Simulation summary

At the DFT-r2SCAN level, Ta5V16Zr3 [#156] (without spin polarization) shows a volume of 15.5 Å³ per atom.

At the DFT-PBE level, Mn3Te8Y3 [#166] shows a volume of 32.7 Å³ per atom.

According to DFT-r2SCAN, AgF6Hg2Na [#146] has a volume of 14.8 Å³ per atom.

According to r²SCAN+rVV10, Na2PbCl6 [P21/c] has a volume of 24.9 Å³ per atom.

According to r²SCAN+rVV10, La2Pt3Pb2Bi2 [P3m1] has a volume of 26.8 Å³ per atom.

At the DFT-r2SCAN level, CaF5Li3 [#63] shows a volume of 10.0 Å³ per atom.

According to DFT-r2SCAN, calcium azide [#2] has a volume of 18.0 Å³ per atom.

At the DFT-r2SCAN level, Cl4HgLa2O2 [#115] shows a volume of 23.0 Å³ per atom.

As measured, SbTeI (C2/m) has a volume of 34.63 Å³/atom (diffraction). According to r²SCAN+rVV10, antimony telluroiodide [#12] has a volume of 35.7 Å³ per atom.

At the DFT-r2SCAN level, Mg2Be3Si [P63/mmc] shows a volume of 12.7 Å³ per atom.

At the DFT-r2SCAN level, AgTi2S4 [C2/m] shows a volume of 19.1 Å³ per atom.

At the DFT-PBEsol level, KLiMn2O5 [P1] shows a volume of 12.2 Å³ per atom.

According to DFT-r2SCAN, Ir2PdSn3Y3 [#189] has a volume of 21.2 Å³ per atom.

At the r²SCAN+rVV10 level, Cs2I4Mn [#121] shows a volume of 46.1 Å³ per atom.

Experiment gives AgI (F-43m) a volume of 34.31 Å³/atom (diffraction). At the r²SCAN+D4 level, zinc-blende silver iodide shows a volume of 35.0 Å³ per atom.

At the r²SCAN+U level, Co2LiO4 [#74] shows a volume of 9.2 Å³ per atom.

As measured, MnCO3 (R-3c) has a volume of 10.29 Å³/atom (295 K, diffraction). According to DFT-r2SCAN, calcite-type manganese carbonate has a volume of 10.2 Å³ per atom.

At the DFT-PBE level, F5MnV [#15] shows a volume of 13.6 Å³ per atom.

According to r²SCAN+rVV10, CaLu2Se4 [#227] has a volume of 29.0 Å³ per atom.

As measured, Fe2LuO4 (R-3m) has a volume of 12.34 Å³/atom (diffraction). According to r²SCAN+U, Fe2LuO4 [#6] has a volume of 11.2 Å³ per atom.

In the lab, BK2LiO3 (C2) shows a volume of 13.66 Å³/atom (diffraction). According to DFT-r2SCAN, BK2LiO3 [#12] has a volume of 16.2 Å³ per atom.

According to DFT-PBE, HS2Ta [#156] has a volume of 16.0 Å³ per atom.

At the DFT-PBE level, Cs4PdSn4 [#137] shows a volume of 45.3 Å³ per atom.

According to DFT-r2SCAN, CrCs2NiS4 [#5] has a volume of 28.2 Å³ per atom.